First-principles data

DFT-r2SCAN predicts that FeH6Ti (space group F-43m, #216) has a volume of 6.4 Å³ per atom.
HSE06+D3 predicts that antimony(III) oxyfluoride (space group Pca2_1, #29) has a volume of 15.7 Å³ per atom. As measured, SbOF (Pnma) has a volume of 16.62 Å³/atom (diffraction).
DFT-PBE gives Sr2Au2Bi (space group P4/mbm) a volume of 29.3 Å³ per atom.
DFT-r2SCAN predicts that GeSn2Sr6 (space group P-62m, #189) has a volume of 36.9 Å³ per atom.
HSEsol predicts that BaHfO4Sr (space group Pnma, #62) has a volume of 15.6 Å³ per atom.
DFT-r2SCAN gives Cs2LaNaP2 (space group Ibam, #72) a volume of 36.3 Å³ per atom.
DFT-r2SCAN predicts that KNaS2 (space group P6_3/mmc, #194) has a volume of 26.7 Å³ per atom.
DFT-r2SCAN predicts that NiO6Sr2Ta (space group I4/m, #87) has a volume of 12.0 Å³ per atom.
DFT-PBE predicts that Li4Hf2Se3S3 (space group P-62m) has a volume of 19.5 Å³ per atom.
DFT-PBE gives Cs4Pb4Sn5 (space group I4mm) a volume of 48.0 Å³ per atom.
DFT-r2SCAN gives Li2Ag2Sn (space group R-3m) a volume of 17.6 Å³ per atom.
DFT-r2SCAN gives AgO8Re2 (space group P-1, #2) a volume of 17.6 Å³ per atom.
r2SCAN+rVV10 predicts that InS2Sc (space group R-3m, #166) has a volume of 22.3 Å³ per atom.
r2SCAN+U gives SrLa3ZnNiO8 (space group P4mm) a volume of 13.4 Å³ per atom.
r2SCAN+rVV10 gives Br3Gd4N3 (space group C2/m, #12) a volume of 21.8 Å³ per atom.
DFT-PBE predicts that AlLi5Zn2 (space group R-3m, #166) has a volume of 15.7 Å³ per atom.
DFT-r2SCAN gives ThFe3Al2 (space group P6/mmm) a volume of 16.4 Å³ per atom.
DFT-r2SCAN gives Nb5O12 (space group I-4) a volume of 13.6 Å³ per atom.
DFT-r2SCAN predicts that B3Ru2 (space group P6_3/mmc, #194) has a volume of 9.3 Å³ per atom. As measured, B3Ru2 (P63/mmc) has a volume of 9.36 Å³/atom (diffraction).
DFT-r2SCAN gives Ag2Se3Zr (space group P31m, #157) a volume of 24.1 Å³ per atom.
DFT-PBEsol predicts that BiCsF6Rb2 (space group R3, #146) has a volume of 23.4 Å³ per atom.
DFT-r2SCAN predicts that Cs3CrMn2As3 (space group Cmme) has a volume of 29.6 Å³ per atom.
DFT-r2SCAN gives Au2Nb2Re (space group I4/mmm, #139) a volume of 16.9 Å³ per atom.
r2SCAN+U gives CoTiO3 (space group R-3) a volume of 10.3 Å³ per atom. In experiments on CoTiO3 (R-3), the volume is 10.31 Å³/atom (diffraction).
r2SCAN+rVV10 gives Cl6Cs2Po (space group P-3m1, #164) a volume of 31.7 Å³ per atom.
DFT-r2SCAN gives O6Ra2TaTl (space group Fm-3m, #225) a volume of 15.4 Å³ per atom.
DFT-r2SCAN predicts that FeLa3Sb6 (space group C2/m, #12) has a volume of 29.5 Å³ per atom.
DFT-PBE predicts that Al3Si2Y2 (space group C2/m, #12) has a volume of 19.2 Å³ per atom. Measurements on Al3Si2Y2 (C2/m) find a volume of 19.11 Å³/atom (293 K, diffraction).
DFT-PBE predicts that LiMgN5Si3 (space group P2_1, #4) has a volume of 10.2 Å³ per atom.
DFT-r2SCAN predicts that Ge3LaNi (space group I4mm, #107) has a volume of 18.8 Å³ per atom.
DFT-r2SCAN predicts that Li8O10Sb2 (space group P-1, #2) has a volume of 9.6 Å³ per atom.
DFT-r2SCAN gives Cs2NaP7 (space group P1, #1) a volume of 30.8 Å³ per atom.